Computed values

GGA-PBE run on sylvite (KCl), S-on-Cl substitution (S_Cl), 1 of 16 replaced finished: calculated width of the largest electronic gap close to EF = 4.126 eV, calculated ε(lowest unoccupied) − ε(highest occupied) = 0.000 eV [experiment: undoped KCl (Fm-3m): band gap = 8.7 eV]
LDA run on CoNi6 (#12) finished: magnetization M = 0.75 μB per atom
LDA run on (001)-oriented Fe surface (#225), t_film = 18.7 Å (remark: doubtful) finished: work function = 5.28 eV [experiment: Fe (Im-3m): work function = 4.67 eV ((001) face)]
GGA-PBEsol run on NiAs-type ScTe, Y-on-Sc substitution (Y_Sc), 1-in-18 doping, with +1% equibiaxial strain parallel to (0001) finished: cell parameter a = 4.083 Å, c = 6.915 Å, mean dopant–neighbour distance over the 6 closest atoms = 3.007 Å, per-atom volume change ΔV/V0 = 0.743 %
PBE+D3 run on CuPt-ordered Ga2AsSb (#160), neutral As self-interstitial (As_i), 28-atom simulation cell finished: density of states N(E) averaged over approximately EF ± 0.4 eV = 0.122 states/eV per atom
LDA run on Pb5Se3Te2 (C2/m), (100) surface, 19.1 Å film finished: electron affinity (EA) = 4.33 eV
GGA-PBE run on AgInTe2 (#43) finished: atomic volume = 35.0 Å³/atom [experiment: AgInTe2 (I-42d): volume = 33.02 Å³/atom (diffraction)]
PBE+D3(BJ) run on β-GaS, freestanding sheet, 1L finished: cleavage energy Ecl = 0.29 J/m²
GGA-PBEsol run on (110)-oriented TiVSi4 surface (#22), t_film = 6.0 Å finished: calculated Eg = 0.00 eV
GGA-PBEsol run on Fe3Ni (#225) finished: incompressibility = 204 GPa
GGA-PBE run on SnBiSbTe4, freestanding sheet finished: ionization energy = 4.89 eV
r²SCAN run on ScAlB2N4 (Pm) finished: atomic volume = 8.8 Å³/atom
GGA-PBE run on (110)-oriented Fe2CoNiB2 surface (#42), t_film = 5.3 Å (remark: doubtful: it includes the strain energy of another functional's geometry) finished: E_surf = 2.57 J/m²
PET-OMat-S (machine-learned potential) run on InAlAsSb (R3m), neutral Al-on-In antisite, 28-atom cell, from the pure elements finished: formation enthalpy = -0.24 eV
r²SCAN run on NiGa2S4, freestanding sheet finished: ionization energy = 4.98 eV
PBE+rVV10L run on (100)-oriented ZrFePdSi2 surface (#119), t_film = 3.9 Å (remark: doubtful) finished: work function = 4.60 eV